DFT results

Calculations on calcite (CaCO3) with optB86b-vdW yield a volume per atom of 12.2 Å^3/atom. Experiment gives it a volume of 12.29 Å³/atom (298 K, diffraction).

Calculations on GdCd4O(BO3)3 (space group Cm) with rVV10 yield a volume per atom of 12.4 Å^3/atom. In the lab, it shows a volume of 12.04 Å³/atom (293 K, diffraction).

Calculations on YCo3B2 (space group P6/mmm) with HSEsol yield a volume per atom of 10.6 Å^3/atom. Experiment gives it a volume of 11.18 Å³/atom (diffraction).

Calculations on K2Si4O9 wadeite with revPBE+D3 yield a volume per atom of 12.2 Å^3/atom. In experiments on it, the volume is 12.00 Å³/atom (diffraction).

Calculations on calcite-type NiCO3 with vdW-DF2 yield a volume per atom of 9.7 Å^3/atom. Experiment gives NiCO3 (R-3c) a volume of 9.05 Å³/atom (diffraction).

With revTPSS, we obtain for alpha-WB (space group I41/amd) a volume per atom of 10.2 Å^3/atom. In experiments on WB (I41/amd), the volume is 10.27 Å³/atom (diffraction).

With LDA, we obtain for CsSmGeSe4 (space group P212121) a volume per atom of 29.2 Å^3/atom. In the lab, CsSmGeSe4 (P212121) shows a volume of 31.04 Å³/atom (298 K, diffraction).

With r2SCAN, we obtain for InF3 (space group R-3c) a volume per atom of 14.8 Å^3/atom. In experiments on it, the volume is 15.19 Å³/atom (diffraction).

Calculations on Na2ZnGe2S6 (space group Cc, No. 9) with optB88-vdW yield a volume per atom of 23.3 Å^3/atom. In experiments on Na2ZnGe2S6 (Cc), the volume is 22.68 Å³/atom (293 K, diffraction).

With revPBE+D3, we obtain for siderite (FeCO3) (space group R-3c) (remark: D3 may have made this false) a volume per atom of 9.8 Å^3/atom. Experimentally, it has a volume of 9.76 Å³/atom (diffraction).

With r2SCAN+D4, we obtain for YbAs (space group Fm-3m, No. 225) a volume per atom of 23.8 Å^3/atom. Experiment gives it a volume of 23.12 Å³/atom (diffraction).

Calculations on olivine-type LiMgPO4 with PBE0 yield a volume per atom of 10.0 Å^3/atom. When it is measured, the volume is 10.05 Å³/atom (diffraction).

With AM05, we obtain for Mo2S3 (space group P21/m, No. 11) a volume per atom of 15.9 Å^3/atom. In experiments on it, the volume is 16.48 Å³/atom (diffraction).

Calculations on CsYTe3O8 (space group R-3) with r2SCAN yield a volume per atom of 17.4 Å^3/atom. Experimentally, it has a volume of 17.48 Å³/atom (298 K, diffraction).

Calculations on vysotskite (PdS) (space group P42/m) with rVV10 yield a volume per atom of 18.1 Å^3/atom. As measured, PdS (P42/m) has a volume of 17.08 Å³/atom (diffraction).

Calculations on FeOCl (space group Pmmn, No. 59) with r2SCAN yield a volume per atom of 16.9 Å^3/atom. When it is measured, the volume is 16.47 Å³/atom (diffraction).

With r2SCAN, we obtain for pseudo-hollandite TlCr5Se8 a volume per atom of 21.7 Å^3/atom. In the lab, it shows a volume of 20.76 Å³/atom (diffraction).

Calculations on Cs2MgSn3Se8 (space group P212121, No. 19) with BEEF-vdW yield a volume per atom of 37.7 Å^3/atom. When it is measured, the volume is 33.29 Å³/atom (293 K, diffraction).

With HSE06, we obtain for orthorhombic Al2W3O12 a volume per atom of 15.6 Å^3/atom.

Calculations on HoPt3 (space group Pm-3m) with r2SCAN0 yield a volume per atom of 16.6 Å^3/atom. Measurements on it find a volume of 16.71 Å³/atom (diffraction).

Calculations on B1 YSb with r2SCANh yield a volume per atom of 29.9 Å^3/atom. In experiments on it, the volume is 29.28 Å³/atom (diffraction).

Calculations on Cs3Cu2I5 (space group Pnma) with r2SCAN yield a volume per atom of 43.7 Å^3/atom. Experimentally, it has a volume of 42.61 Å³/atom (diffraction).

Calculations on IrO2 (space group P42/mnm) with r2SCANh yield a volume per atom of 10.6 Å^3/atom. In the lab, IrO2 (P42/mnm) shows a volume of 10.68 Å³/atom (diffraction).

Calculations on D022 TiAl3 with PET-OMATPES (a learned potential that was trained on r2SCAN), at its own relaxed structure and not DFT's yield a volume per atom of 15.7 Å^3/atom.

With PBE, we obtain for Tl2CdSnSe4 (space group I-42m, No. 121) a volume per atom of 29.8 Å^3/atom.

Calculations on α-ZrW2O8 with rVV10 yield a volume per atom of 18.3 Å^3/atom. When it is measured, the volume is 17.44 Å³/atom (diffraction).

With PBE, we obtain for filled skutterudite PrRu4P12 a volume per atom of 15.7 Å^3/atom.

With B3LYP, we obtain for farringtonite Mg3(PO4)2 (space group P21/c) a volume per atom of 12.5 Å^3/atom. Experimentally, it has a volume of 10.99 Å³/atom (diffraction).

Calculations on Pb2V2O5(SeO3)2 (space group P-1) with vdW-DF3-opt2 yield a volume per atom of 14.0 Å^3/atom. Experimentally, Pb2V2O5(SeO3)2 (P-1) has a volume of 14.04 Å³/atom (293 K, diffraction).

With rev-vdW-DF2, we obtain for BaCuTeF (space group P4/nmm) a volume per atom of 22.7 Å^3/atom.

With HSE06, we obtain for wurtzite ZnS a volume per atom of 20.0 Å^3/atom. Experimentally, it has a volume of 19.81 Å³/atom (diffraction).

With r2SCAN, we obtain for ThRh3 (space group Pm-3m) a volume per atom of 17.3 Å^3/atom. In experiments on ThRh3 (Pm-3m), the volume is 18.17 Å³/atom (diffraction).